Within LDA+U, Cd2CuAs2O8 in P-1, triclinic is found to have a maximum site-projected spin moment of 0.682 Bohr magnetons.
Within HSE06, manganese hafnium bromide (MnHfBr6) in R-3, rhombohedral is found to have a maximum site-projected spin moment of 4.679 Bohr magnetons.
Ni2GeO4 in Fd-3m (at 16 GPa) was studied in HSE12s, where its maximum site-projected spin moment equals 1.776 Bohr magnetons. As measured, Ni2GeO4 (cubic, Fd-3m) at ambient pressure has an ordered moment of 2.2 μB (for Ni, 4.2 K).
barium nickel nitride (Ba2NiN2) in Fmmm, orthorhombic was studied in r²SCAN+rVV10, where its maximum site-projected spin moment equals 1.084 Bohr magnetons.
Within r²SCAN+rVV10, strontium chromium niobium oxide (Sr2CrNbO6) in C2/m, monoclinic (+2% uniaxial strain along [010]) (remark: not the ground state) is found to have a maximum site-projected spin moment of 2.486 Bohr magnetons.
Within BEEF-vdW, calcium manganese oxide (Ca2MnO3) in Immm, orthorhombic is found to have a maximum site-projected spin moment of 4.451 Bohr magnetons.
Mg2NiN2 in Fmmm was studied in r²SCAN+rVV10, where its maximum site-projected spin moment equals 1.171 Bohr magnetons.
Within LDA (VWN), lanthanum nickel antimonide (LaNiSb) in F-43m, cubic (on the lattice of LuNiSb) is found to have a maximum site-projected spin moment of 0.000 Bohr magnetons.
Ni2Cl5F3 in Cm, monoclinic was studied in PBEsol (remark: not the ground state), where its maximum site-projected spin moment equals 1.317 Bohr magnetons.
Bi2TmO4Br in P4/mmm, tetragonal (+0.75% biaxial strain in the (001) plane) was studied in PBEsol+U+SOC, where its maximum site-projected spin moment equals 1.319 Bohr magnetons and its highest atom-resolved orbital moment mL in absolute value equals 1.710 Bohr magnetons.
2H-vanadium(IV) sulfide was studied in HSE03, where its maximum site-projected spin moment equals 1.121 Bohr magnetons.
perovskite gadolinium scandium oxide (+3% uniaxial strain along [100], other dimensions held) was studied in r²SCAN, where its maximum site-projected spin moment equals 6.922 Bohr magnetons, its energy relative to the unstrained structure equals 11.04 meV/atom and its tension-positive uniaxial stress equals 9.201 GPa.
zinc manganese iodide (Zn2MnI6) in P-31m, trigonal was studied in HISS, where its maximum site-projected spin moment equals 4.718 Bohr magnetons.
strontium manganese oxide (Sr2MnO4) in I4/mmm, tetragonal was studied in r²SCAN (remark: not the ground state), where its maximum site-projected spin moment equals 2.565 Bohr magnetons. In experiments on it, the ordered moment is 2.42 μB (K2NiF4 type, for Mn, along c, neutron diffraction).
Within WC, VInF3 in Pm-3m is found to have a maximum site-projected spin moment of 2.162 Bohr magnetons.
Within HISS, dirubidium chromium tetrachloride (Rb2CrCl4) in I4/mmm, tetragonal is found to have a maximum site-projected spin moment of 3.644 Bohr magnetons. Measurements on Rb2CrCl4 (I4/mmm) find an ordered moment of 3.8 μB (K2NiF4 type, for Cr, 4.3 K, neutron scattering).
Within PBEsol, CaFeO4 in I-4 (on the lattice of CaRuO4) is found to have a maximum site-projected spin moment of 1.176 Bohr magnetons.
MnSeF in P3m1, trigonal (+0.75% shear strain between [11-20] and [1-100]) was studied in HSEsol, where its maximum site-projected spin moment equals 4.162 Bohr magnetons.
Within LDA, orthorhombic copper metagermanate (remark: not the ground state) is found to have a maximum site-projected spin moment of 0.342 Bohr magnetons.
double perovskite Ba2MnWO6 in Fm-3m was studied in HSE12s (remark: not the ground state), where its maximum site-projected spin moment equals 4.482 Bohr magnetons. As measured, Ba2MnWO6 (Fm-3m) has an ordered moment of 4.5 μB (cubic double perovskite, for Mn, 2 K, neutron powder diffraction).
copper(II) metasilicate (CuSiO3) in Pmma, orthorhombic (+3% uniaxial strain along [010]) was studied in r²SCAN+D3(BJ) (remark: not the ground state), where its maximum site-projected spin moment equals 0.723 Bohr magnetons, its energy relative to the unstrained structure equals 11.07 meV/atom and its tension-positive uniaxial stress equals 10.51 GPa.
FeNbO4 in Pnc2 was studied in HSE06 (remark: not the ground state), where its maximum site-projected spin moment equals 4.192 Bohr magnetons.
magnesium vanadium oxide (MgVO3) in Cmcm, orthorhombic (-2% uniaxial strain along [001]) was studied in HISS, where its maximum site-projected spin moment equals 0.781 Bohr magnetons, its energy relative to the unstrained structure equals 3.994 meV/atom and its tension-positive uniaxial stress equals -4.675 GPa.
GaMoOCl4 in C2, monoclinic was studied in r²SCAN+rVV10, where its maximum site-projected spin moment equals 0.845 Bohr magnetons.